DFT results

Formula & Space group & System & expt. & Theory & Volume [Å³/atom] \\
\hline
Nb$_2$SnO$_6$ & P$\bar{3}$m1 & - & Nb2SnO6 (C2/c): volume 12.87 Å³/atom (diffraction) & DFT-PBEsol & 11.3 \\
Mg2CdZnO4 & R-3m & - & - & DFT-PBEsol & 10.3 \\
GaAl$_3$N$_4$ & Pm & Pm-ordered, unlike-pair fraction 38% & - & DFT-r2SCAN & 10.6 \\
GeC & Pm & - & - & DFT-r2SCAN & 12.5 \\
tetradymite-type Sb$_2$SeTe$_2$ & - & biaxially strained by -1.6% in the (0001) plane & unstrained Sb2SeTe2 (R-3m): volume 30.32 Å³/atom (302 K, diffraction) & vdW-DF-C09 & 30.4 \\
Sr3Zr3Co2Ni2 & Cm & -0.5% biaxial strain in the (100) plane & - & PET-OMat-S (machine-learned potential) & 23.6 \\
AlN & - & ε_[0001] = +1.6%, uniaxial & unstrained AlN (P63mc): volume 10.43 Å³/atom (diffraction) & MEAM (force field) & 10.5 \\
CaAg2GeO4 & I-42m & +1.6% uniaxial strain along [100] & - & DFT-PBEsol & 15.0 \\
W$_2$Mo$_2$S$_3$Se$_5$ & Pm & biaxially strained by +2.4% in the (001) plane & - & GFN1-xTB (tight binding) & 19.3 \\
ZrVMo$_2$ & P2/m & - & - & DFT-PBEsol & 16.0 \\
CdSnSe$_2$ & P4mm & - & - & r2SCAN+rVV10 & 27.3 \\
InAlPSb & P3m1 & biaxially strained by +0.75% in the (11$\bar{2}$0) plane & - & DFT-PBEsol & 27.5 \\
TaNbTe$_8$ & P422 & - & - & DFT-PBEsol & 28.7 \\
cubic PbHfO$_3$ & Pm$\bar{3}$m & - & PbHfO3 (Pbam): volume 14.10 Å³/atom (100 K, diffraction) & DFT-PBE & 14.2 \\
W$_4$Mo$_3$ & Fmm2 & biaxially strained by -0.5% in the (001) plane & - & DFT-PBEsol & 15.5 \\
LaRu3Si2 & P6/mmm & -0.8% biaxial strain in the (0001) plane & unstrained LaRu3Si2 (P63/m): volume 16.55 Å³/atom (diffraction) & DFT-PBE & 16.9 \\
B4N3P & Amm2 & - & - & DFT-PBEsol & 7.3 \\
HfZr$_3$O$_8$ & P$\bar{4}$m2 & ε_[001] = -0.8%, uniaxial & - & DFT-PBE & 11.3 \\
ZrV$_2$N$_3$ & I4/mmm & - & - & DFT-PBE & 10.1 \\
C14 Laves phase TiFe2 & P63/mmc & +1% uniaxial strain along [11-20] & unstrained TiFe2 (P63/mmc): volume 13.00 Å³/atom (diffraction) & DFT-PBEsol & 11.9 \\
Pb$_2$CGe & P3m1 & - & - & vdW-DF & 27.3 \\
gamma-TiCu & P4/nmm & - & volume 14.22 Å³/atom (diffraction) & EAM (force field) & 14.8 \\
Y2CoNi5 & R3m & - & - & DFT-PBE & 14.4 \\
Pb$_3$HgVP$_4$ & P$\bar{4}$3m & pressure: 8 GPa & - & DFT-r2SCAN & 24.5 \\